Computed values

Q: What does HSE give for Al3Ni2Ru (P-3m1) (+1.5% biaxial strain in the (11-20) plane)?
A: The DOS within ~0.2 eV of EF is 0.342 states/eV per atom, the energy difference ΔE with respect to the unstrained lattice is 5.354 meV/atom and the average in-plane stress (σxx + σyy)/2 (tensile > 0) is 4.332 GPa.

Task: estimate the GGA-PBEsol result for RhSc2Mg (P4/mmm).
Answer: DOS within ~0.2 eV of EF 0.811 states/eV per atom

Task: estimate the optB86b-vdW result for In2Pd2AgNi (P3m1) (+2% biaxial strain in the (11-20) plane).
Answer: DOS within ~0.2 eV of EF 0.457 states/eV per atom

Q: What does GGA-PBEsol give for Zn2Pt2Sc (P4/mmm)?
A: The DOS within ~0.2 eV of EF is 0.542 states/eV per atom.

Q: What does LAK give for Cu4Ti3 (I4/mmm)?
A: The DOS within ~0.2 eV of EF is 0.342 states/eV per atom, the spin polarisation of the electronic states near the Fermi level is -7.33 % and the highest spin magnetic moment among all atomic sites is 0.383 Bohr magnetons.
As measured, Cu4Ti3 (I4/mmm) has an ordered moment of 0.17 μB (single crystal, for Ti, 5 K, single-crystal neutron diffraction).

Q: What does GGA-PBEsol give for Cr8Nb (I4/mmm)?
A: The DOS within ~0.2 eV of EF is 0.649 states/eV per atom.

Task: estimate the GGA-PBEsol result for CuAg (P4/mmm) (-2.25% uniaxial strain along [110]).
Answer: DOS within ~0.2 eV of EF 0.278 states/eV per atom, average band velocity magnitude at EF 10.19 10⁵ m/s, energy difference ΔE with respect to the unstrained lattice 1.520 meV/atom and σ (uniaxial, tension positive) -1.560 GPa

Q: What does HSE give for TmAgS2 (R-3m) (on the lattice of KTmS2) (remark: doubtful: the cells may be in different spin or electronic states, so their differences needn't come from the stated change)?
A: The DOS within ~0.2 eV of EF is 1.000 states/eV per atom, the spin polarisation of the electronic states near the Fermi level is -92.89 % and the highest spin magnetic moment among all atomic sites is 1.715 Bohr magnetons.

Task: estimate the r²SCAN result for Zr4N5 (C2/m).
Answer: DOS within ~0.2 eV of EF 0.211 states/eV per atom

Task: estimate the GGA-PBEsol result for Mo3Zr (Immm).
Answer: DOS within ~0.2 eV of EF 0.620 states/eV per atom and average band velocity magnitude at EF 6.033 10⁵ m/s

Q: What does LDA (VWN) give for Nb2WGe2 (P4/mbm)?
A: The DOS within ~0.2 eV of EF is 0.622 states/eV per atom.

Task: estimate the OFR2 result for Ti3HfCN3 (P4/mmm) (+4.5% uniaxial strain along [110]).
Answer: DOS within ~0.2 eV of EF 0.401 states/eV per atom

Q: What does HISS give for In2SnC (P63/mmc)?
A: The DOS within ~0.2 eV of EF is 0.191 states/eV per atom.

Q: What does optB88-vdW give for Al4Cu3Co (P4/mmm)?
A: The DOS within ~0.2 eV of EF is 0.326 states/eV per atom, the spin polarisation of the electronic states near the Fermi level is -11.92 % and the highest spin magnetic moment among all atomic sites is 0.275 Bohr magnetons.

Q: What does GGA-PBEsol give for TiAu4 (I4/m) (+0.5% uniaxial strain along [100])?
A: The DOS within ~0.2 eV of EF is 0.673 states/eV per atom, the energy difference ΔE with respect to the unstrained lattice is 0.092 meV/atom and the σ (uniaxial, tension positive) is 0.490 GPa.

Q: What does TM give for Al4PtRu3 (R-3m)?
A: The DOS within ~0.2 eV of EF is 0.346 states/eV per atom.

Task: estimate the OFR2 result for Pt4ZrHfSc2La2 (C222).
Answer: DOS within ~0.2 eV of EF 0.820 states/eV per atom

Task: estimate the OFR2 result for Sn2LuLa2 (Immm).
Answer: DOS within ~0.2 eV of EF 0.884 states/eV per atom

Task: estimate the rev-vdW-DF2 result for CuV2Se6 (C2/m).
Answer: DOS within ~0.2 eV of EF 0.447 states/eV per atom

Task: estimate the HSE result for AlBa2P2 (Cmc21) (remark: doubtful).
Answer: DOS within ~0.2 eV of EF 0.248 states/eV per atom

Task: estimate the rev-vdW-DF2 result for Ag4TeSe5 (I4/m).
Answer: DOS within ~0.2 eV of EF 0.506 states/eV per atom

Task: estimate the r2SCAN+D3(BJ) result for VHf2S6 (R-3) (-3% biaxial strain in the (0001) plane).
Answer: DOS within ~0.2 eV of EF 0.436 states/eV per atom, spin polarisation of the electronic states near the Fermi level 94.04 % and highest spin magnetic moment among all atomic sites 1.197 Bohr magnetons

Task: estimate the GGA-PBEsol result for Sn4CuCoNi2 (P-3m1).
Answer: DOS within ~0.2 eV of EF 0.602 states/eV per atom, G_VRH 53.54 GPa, E_VRH 140.1 GPa, elastic stiffness c11 172.7 GPa, elastic stiffness c12 102.0 GPa and elastic stiffness c13 85.35 GPa

Q: What does r²SCAN give for ScNbZr6 (P-6m2)?
A: The DOS within ~0.2 eV of EF is 0.911 states/eV per atom.

Task: estimate the AM05 result for Ti2TaSiC4 (P3m1) (-3% biaxial strain in the (10-10) plane).
Answer: DOS within ~0.2 eV of EF 0.273 states/eV per atom

Task: estimate the vdW-DF result for Ru5Ir (Cmmm) (on the lattice of Fe5Ir).
Answer: DOS within ~0.2 eV of EF 1.409 states/eV per atom

Q: What does r²SCAN give for T′-phase lanthanum cuprate?
A: The DOS within ~0.2 eV of EF is 0.107 states/eV per atom.

Task: estimate the HSE result for SnNiCo2 (P4/mmm).
Answer: DOS within ~0.2 eV of EF 0.296 states/eV per atom, spin polarisation of the electronic states near the Fermi level 11.26 %, elastic stiffness c11 163.8 GPa, elastic stiffness c12 179.8 GPa, elastic stiffness c13 76.90 GPa and elastic stiffness c33 237.2 GPa

Task: estimate the GGA-PBEsol result for BiMnO (R-3m).
Answer: DOS within ~0.2 eV of EF 0.451 states/eV per atom and highest spin magnetic moment among all atomic sites 3.806 Bohr magnetons

Q: What does DFT-LDA give for MnCuSrGe2 (I-4m2) (+3% uniaxial strain along [001], other dimensions held)?
A: The DOS within ~0.2 eV of EF is 0.599 states/eV per atom, the spin polarisation of the electronic states near the Fermi level is -4.62 %, the highest spin magnetic moment among all atomic sites is 2.737 Bohr magnetons, the E_MAE (easy axis > 0) is -0.021 meV/atom, the magnetocrystalline anisotropy energy density (positive for an easy axis) is -0.187 MJ/m³ and the orbital moment m_orb of the most strongly magnetic element is 0.019 Bohr magnetons.

Q: What does r²SCAN give for Hg2Ca3As4 (C2/m) (on the lattice of Ca3Zn2As4)?
A: The DOS within ~0.2 eV of EF is 0.118 states/eV per atom, the G_VRH is 34.80 GPa, the E_VRH is 89.66 GPa, the Poisson's ratio (Hill) is 0.288, the longitudinal wave velocity of the polycrystalline aggregate is 4.140 km/s and the transverse acoustic velocity vT in polycrystalline form is 2.258 km/s.

Task: estimate the GGA-PBEsol result for Al2NiCo (Pmma) (+1% biaxial strain in the (010) plane).
Answer: DOS within ~0.2 eV of EF 0.526 states/eV per atom, energy difference ΔE with respect to the unstrained lattice 1.396 meV/atom and average in-plane stress (σxx + σyy)/2 (tensile > 0) 2.513 GPa